Simulation summary

Crystal	Space group	Case	observed	Method	Remark	Result
ordered HgS0.25Se0.25Te0.5	I-42m, tetragonal	+2.4% uniaxial strain along [110]	-	PET-OMat-S+D3(BJ) (machine-learned potential)	-	volume 31.5 A^3/atom
V5Ge	Cmmm, orthorhombic	at 5 GPa	-	MACE-MPA-0 (machine-learned potential)	-	volume 13.0 A^3/atom
InGaSb	P63/mmc, hexagonal	-	-	DFT (PBEsol)	-	average DOS within approximately ±0.4 eV of the Fermi level 0.371 states/eV per atom; Γ-point frequency of the computational cell's topmost phonon branch 125.2 1/cm
NbPd	P4/mmm	-	-	DFT-LDA	-	ΔH_f -0.34 eV per atom
Hf4AsPTe4	C2/m, monoclinic	-	-	DFT-LDA	-	calculated bandgap 0.00 eV
Pd2Au	I4/mmm, tetragonal	-	-	HSE12	without LO-TO splitting	ω_max(Γ) 182 1/cm
Pb5S4Te	P3m1	-	-	MACE-MPA-0 (machine-learned potential)	-	c11 34.88 GPa; c12 38.68 GPa; c13 17.94 GPa; c33 43.62 GPa; c44 7.48 GPa
Ga5AlP6	Pmm2, orthorhombic	-	-	r2SCAN meta-GGA	-	lowest optical phonon frequency at Γ (imaginary shown as negative) 76.19 1/cm; mean high-frequency relative permittivity 8.996; directionally averaged long-wavelength refractive index 2.999
CoPdCu2In	P3m1, trigonal	-	-	SCAN	not the ground state	average DOS within approximately ±0.2 eV of the Fermi level 0.468 states/eV per atom; degree of spin polarisation around E_F -24.14 %; largest on-site spin moment 1.905 Bohr magnetons
SrMg2As2	I4/mmm, tetragonal	-	-	r2SCAN meta-GGA	-	volume 24.4 A^3/atom
BaSb2O6 (barium metaantimonate)	C2/m, monoclinic	-	-	HSE06 hybrid DFT	doubtful	harmonic mean of the directional hole effective masses 2.664 m_e
GeC (germanium carbide)	R3m, rhombohedral	-	-	PBE0	-	calculated E_g (direct) 4.989 eV
Ti4Ru	I4/m, tetragonal	-	-	DFT-LDA	-	average DOS within approximately ±0.2 eV of the Fermi level 1.372 states/eV per atom
CdSnO3	C2/m	-	-	r2SCAN+rVV10	-	volume 13.4 A^3/atom
ZnSnAs2 (zinc tin diarsenide)	P-4m2, tetragonal	-	ZnSnAs2 (I-42d): thermal conductivity 5.6 W/(m K) (polycrystal, 300 K, flash thermal diffusivity); ZnSnAs2 (chalcopyrite, I-42d): thermal conductivity 15 W/(m K) (300 K)	PET-OMat-S (machine-learned potential)	-	lattice thermal conductivity (κ_xx + κ_yy + κ_zz)/3 at room temperature 15.86 W/m·K; κ_L perpendicular to c at room temperature 16.76 W/m·K; c-axis lattice thermal conductivity at room temperature 14.07 W/m·K; average lattice thermal conductivity of the isotopically pure crystal at room temperature 16.31 W/m·K
Li2ZnCl2Br2	Cmmm, orthorhombic	-	-	r2SCAN meta-GGA	-	effective mass of electrons 0.55 m_e
ZrNb2ReS8	P3m1, trigonal	+1.6% biaxial strain in the (0001) plane	-	rVV10	-	unit-cell parameter a 3.466 Å; c lattice constant 24.11 Å; volumetric mass density 4.766 g/cc; average nearest-neighbor distance ⟨d_NN⟩ 2.521 Å; minimum first-shell distance around Re 2.461 Å; d_max from Re to its first coordination shell 2.462 Å
BiNbO4 (bismuth orthoniobate)	Cmc21, orthorhombic	+2.25% uniaxial strain along [010], other dimensions held	-	SevenNet-0 (machine-learned potential)	-	ΔE vs. the undeformed cell 1.621 meV atom⁻¹; σ_uniaxial (tensile > 0) 1.540 GPa
Ba2IrO4	I4/mmm, tetragonal	-1.5% uniaxial strain along [110]	-	optB88-vdW	without LO-TO splitting	ω_max(Γ) 572 1/cm
ordered Sc0.75In0.25N	Pmmm, orthorhombic	-1.2% biaxial strain in the (010) plane	-	PET-OMat-S+D3(BJ) (machine-learned potential)	without LO-TO splitting	ω_max(Γ) 622 1/cm
CoSnSi	F-43m, cubic	-	-	r2SCAN meta-GGA	-	incompressibility 139 GPa
Ba2AuCu	Fm-3m, cubic	-	-	HSE06 hybrid DFT	doubtful	mean Fermi velocity ⟨v_F⟩ 5.087 10⁵ m/s
Mg2Hg2ZnS5	R3m	-	-	HSE06 hybrid DFT	-	volume 23.4 A^3/atom
NbPtGa	F-43m, cubic	+1% uniaxial strain along [001]	-	HSE06 hybrid DFT	-	calculated bandgap 1.01 eV
In2GaAs2Sb	P3m1, trigonal	+0.8% uniaxial strain along [0001]	-	TM	doubtful: the cell isn't fully relaxed	average DOS within approximately ±0.2 eV of the Fermi level 0.056 states/eV per atom; ΔE vs. the undeformed cell 0.439 meV atom⁻¹; σ_uniaxial (tensile > 0) 0.716 GPa
K2SrIn	P4/mmm, tetragonal	-	-	DFT (PBEsol)	-	average DOS within approximately ±0.2 eV of the Fermi level 1.147 states/eV per atom; directionally averaged bare plasma frequency 3.887 eV; ω_p (basal plane) 4.032 eV; unscreened plasma frequency along c 3.577 eV; bulk resistivity × MFP, directional mean 18.98 10⁻¹⁶ Ω m²; in-plane ρλ product 17.67 10⁻¹⁶ Ω m²
FeCoB	Ima2, orthorhombic	-	-	MACE-MPA-0 (machine-learned potential)	-	shear modulus (VRH average) 150.3 GPa; Young's modulus (Voigt–Reuss–Hill average) 373.0 GPa; Γ-point frequency of the computational cell's topmost phonon branch 509.6 1/cm; energy of mixing ΔE_mix (reference states: Fe2B and Co2B, both in space group I4/mcm) -25.49 meV atom⁻¹; Hill-averaged Poisson ratio 0.240; aggregate compressional wave velocity V_P 7.459 km/s
Sc3TiN4	Cmmm, orthorhombic	-	-	MACE-MPA-0 (machine-learned potential)	-	ΔH_f -1.93 eV per atom
SrSnSe2	Cm, monoclinic	-	-	PET-MAD-S 1.6 (machine-learned potential)	without LO-TO splitting	ω_max(Γ) 157 1/cm
Pb3GeO	Imma, orthorhombic	-	-	HSE06 hybrid DFT	doubtful	average DOS within approximately ±0.2 eV of the Fermi level 0.184 states/eV per atom
Zr3SeTe5	P3m1, trigonal	-	-	r2SCAN+D3(BJ)	-	calculated bandgap 0.00 eV
TiNb2Mn3	P4/mmm, tetragonal	-	-	DFT (PBEsol)	-	ΔH_f -0.22 eV per atom